We ran r2SCAN+rVV10 shifted to the HSE06 gap on (NH4)3KCu2Cl8·4H2O (P-4) and found that its refractive index extrapolated to infinite wavelength is 1.64, its electronic part of the relative permittivity (ε_el) is 2.70, its index of refraction n for 589 nm light is 1.66, its zero-frequency electronic birefringence Δn(0) is 0.030, its Δn(589 nm) is 0.034 and its ν_d is 39.
We ran r2SCAN+rVV10 shifted to the HSE06 gap on C16H12Br2CuN4 (P-1) and found that its refractive index extrapolated to infinite wavelength is 1.89, its electronic part of the relative permittivity (ε_el) is 3.57, its index of refraction n for 589 nm light is 1.96, its zero-frequency electronic birefringence Δn(0) is 0.443, its Δn(589 nm) is 0.497 and its ν_d is 14.
We ran r2SCAN+rVV10 shifted to the HSE06 gap on Nd3Au3Sb4 (I-43d) (remark: 4f levels left out) and found that its refractive index extrapolated to infinite wavelength is 4.62, its electronic part of the relative permittivity (ε_el) is 21.4, its index of refraction n for 589 nm light is 4.72, its direct absorption onset at α = 1 μm⁻¹ is 1.18 eV, its calculated E_onset − E_g is 0.30 eV and its direct absorption onset at α = 10 μm⁻¹ is 1.57 eV.
We ran r2SCAN+rVV10 shifted to the HSE06 gap on SiSe (Imma) and found that its refractive index extrapolated to infinite wavelength is 2.67, its electronic part of the relative permittivity (ε_el) is 7.13, its index of refraction n for 589 nm light is 2.59, its zero-frequency electronic birefringence Δn(0) is 0.291, its Δn(589 nm) is 0.620 and its direct absorption onset at α = 1 μm⁻¹ is 0.73 eV.
When LiCa2IO6 (P21/c) is calculated with r2SCAN shifted to the HSE06 gap, the refractive index extrapolated to infinite wavelength is 1.82, the electronic part of the relative permittivity (ε_el) is 3.33, the index of refraction n for 589 nm light is 1.85, the zero-frequency electronic birefringence Δn(0) is 0.013, the Δn(589 nm) is 0.014 and the ν_d is 49.
When Rb2LaGaO4 (I-4) is calculated with r2SCAN shifted to the HSE06 gap, the refractive index extrapolated to infinite wavelength is 1.74, the electronic part of the relative permittivity (ε_el) is 3.04, the index of refraction n for 589 nm light is 1.77, the zero-frequency electronic birefringence Δn(0) is 0.028, the Δn(589 nm) is 0.028 and the ν_d is 38.
We ran r2SCAN shifted to the HSE06 gap on NaCaBeF5 (C2/c) and found that its refractive index extrapolated to infinite wavelength is 1.35, its electronic part of the relative permittivity (ε_el) is 1.83, its index of refraction n for 589 nm light is 1.36, its zero-frequency electronic birefringence Δn(0) is 0.016, its Δn(589 nm) is 0.017 and its ν_d is 110.
When RbCoBr2F (P21/m) is calculated with r2SCAN+U+rVV10 shifted to the HSE06 gap, the refractive index extrapolated to infinite wavelength is 1.78, the electronic part of the relative permittivity (ε_el) is 3.16, the index of refraction n for 589 nm light is 1.81, the zero-frequency electronic birefringence Δn(0) is 0.075, the Δn(589 nm) is 0.087 and the ν_d is 33.
When Ca3ZnCoO6 (C2/c) is calculated with r2SCAN+U shifted to the HSE06 gap, the refractive index extrapolated to infinite wavelength is 2.15, the electronic part of the relative permittivity (ε_el) is 4.61, the index of refraction n for 589 nm light is 2.26, the zero-frequency electronic birefringence Δn(0) is 0.106, the Δn(589 nm) is 0.140 and the ν_d is 11.
We ran r2SCAN+U shifted to the HSE06 gap on monoclinic VO2 (P21/c) and found that its refractive index extrapolated to infinite wavelength is 2.71, its electronic part of the relative permittivity (ε_el) is 7.32, its index of refraction n for 589 nm light is 3.12, its zero-frequency electronic birefringence Δn(0) is 0.149, its Δn(589 nm) is 0.322 and its direct absorption onset at α = 1 μm⁻¹ is 2.17 eV. In the lab, it shows a refractive index of 2.51 (at 630 nm) and an electronic permittivity of 12 (295 K, infrared micro-transmission).
When LuYO2(O2) (Cm) is calculated with r2SCAN shifted to the HSE06 gap, the refractive index extrapolated to infinite wavelength is 1.91, the electronic part of the relative permittivity (ε_el) is 3.66, the index of refraction n for 589 nm light is 1.94, the zero-frequency electronic birefringence Δn(0) is 0.141, the Δn(589 nm) is 0.150 and the ν_d is 52.
When TlCuMnSe2 (I-4m2) is calculated with r2SCAN shifted to the HSE06 gap, the refractive index extrapolated to infinite wavelength is 2.93, the electronic part of the relative permittivity (ε_el) is 8.60, the index of refraction n for 589 nm light is 3.54, the zero-frequency electronic birefringence Δn(0) is 0.074, the Δn(589 nm) is 0.145 and the direct absorption onset at α = 1 μm⁻¹ is 2.04 eV.
We ran r2SCAN shifted to the HSE06 gap on NaTi2O2(AsO4) (C2/c) and found that its refractive index extrapolated to infinite wavelength is 1.96, its electronic part of the relative permittivity (ε_el) is 3.86, its index of refraction n for 589 nm light is 2.02, its zero-frequency electronic birefringence Δn(0) is 0.175, its Δn(589 nm) is 0.198 and its ν_d is 25.
We ran r2SCAN shifted to the HSE06 gap on Sr4Ti3Nb2O15 (R-3m) and found that its refractive index extrapolated to infinite wavelength is 2.23, its electronic part of the relative permittivity (ε_el) is 4.98, its index of refraction n for 589 nm light is 2.33, its zero-frequency electronic birefringence Δn(0) is 0.005, its Δn(589 nm) is 0.005 and its ν_d is 17.
We ran r2SCAN shifted to the HSE06 gap on CaSi2B2O8 (Pnma) and found that its refractive index extrapolated to infinite wavelength is 1.62, its electronic part of the relative permittivity (ε_el) is 2.61, its index of refraction n for 589 nm light is 1.63, its zero-frequency electronic birefringence Δn(0) is 0.002, its Δn(589 nm) is 0.002 and its ν_d is 89. In the lab, it shows a refractive index of 1.633 (danburite, at 589 nm) and a size of the birefringence of 0.006 (danburite, single crystal, at 589 nm).
When NaLi3CoTeO6 (C2) is calculated with r2SCAN+U shifted to the HSE06 gap, the refractive index extrapolated to infinite wavelength is 1.80, the electronic part of the relative permittivity (ε_el) is 3.24, the index of refraction n for 589 nm light is 1.83, the zero-frequency electronic birefringence Δn(0) is 0.053, the Δn(589 nm) is 0.059 and the ν_d is 43.
We ran r2SCAN+rVV10 shifted to the HSE06 gap on C16H12CuN8 (C2/c) and found that its refractive index extrapolated to infinite wavelength is 1.70, its electronic part of the relative permittivity (ε_el) is 2.90, its index of refraction n for 589 nm light is 1.73, its zero-frequency electronic birefringence Δn(0) is 0.198, its Δn(589 nm) is 0.213 and its ν_d is 37.
When K3MnSc2S6 (C2/m) is calculated with r2SCAN shifted to the HSE06 gap, the refractive index extrapolated to infinite wavelength is 2.38, the electronic part of the relative permittivity (ε_el) is 5.66, the index of refraction n for 589 nm light is 2.67, the zero-frequency electronic birefringence Δn(0) is 0.349, the Δn(589 nm) is 0.702 and the direct absorption onset at α = 1 μm⁻¹ is 1.43 eV.
We ran r2SCAN+rVV10 shifted to the HSE06 gap on RbKCuCl4 (P21/m) and found that its refractive index extrapolated to infinite wavelength is 1.73, its electronic part of the relative permittivity (ε_el) is 2.98, its index of refraction n for 589 nm light is 1.84, its zero-frequency electronic birefringence Δn(0) is 0.172, its Δn(589 nm) is 0.303 and its direct absorption onset at α = 1 μm⁻¹ is 2.46 eV.
We ran r2SCAN shifted to the HSE06 gap on Na4BiSc3S8 (R-3m) and found that its refractive index extrapolated to infinite wavelength is 2.44, its electronic part of the relative permittivity (ε_el) is 5.97, its index of refraction n for 589 nm light is 2.62, its zero-frequency electronic birefringence Δn(0) is 0.217, its Δn(589 nm) is 0.297 and its ν_d is 10.
When LaBrClF (R3m) is calculated with r2SCAN+rVV10 shifted to the HSE06 gap, the refractive index extrapolated to infinite wavelength is 1.82, the electronic part of the relative permittivity (ε_el) is 3.31, the index of refraction n for 589 nm light is 1.85, the zero-frequency electronic birefringence Δn(0) is 0.026, the Δn(589 nm) is 0.026 and the ν_d is 37.
When BaGa2PaBr8 (P2/m) is calculated with r2SCAN+rVV10 shifted to the HSE06 gap, the refractive index extrapolated to infinite wavelength is 1.84, the electronic part of the relative permittivity (ε_el) is 3.38, the index of refraction n for 589 nm light is 1.88, the zero-frequency electronic birefringence Δn(0) is 0.051, the Δn(589 nm) is 0.056 and the ν_d is 29.
We ran r2SCAN shifted to the HSE06 gap on BeZnSi2P4 (I-4) and found that its refractive index extrapolated to infinite wavelength is 2.97, its electronic part of the relative permittivity (ε_el) is 8.83, its index of refraction n for 589 nm light is 3.23, its zero-frequency electronic birefringence Δn(0) is 0.020, its Δn(589 nm) is 0.030 and its direct absorption onset at α = 1 μm⁻¹ is 2.93 eV.
We ran r2SCAN shifted to the HSE06 gap on K5AmO5 (C2/m) and found that its refractive index extrapolated to infinite wavelength is 1.78, its electronic part of the relative permittivity (ε_el) is 3.17, its index of refraction n for 589 nm light is 1.83, its zero-frequency electronic birefringence Δn(0) is 0.056, its Δn(589 nm) is 0.045 and its direct absorption onset at α = 1 μm⁻¹ is 3.47 eV.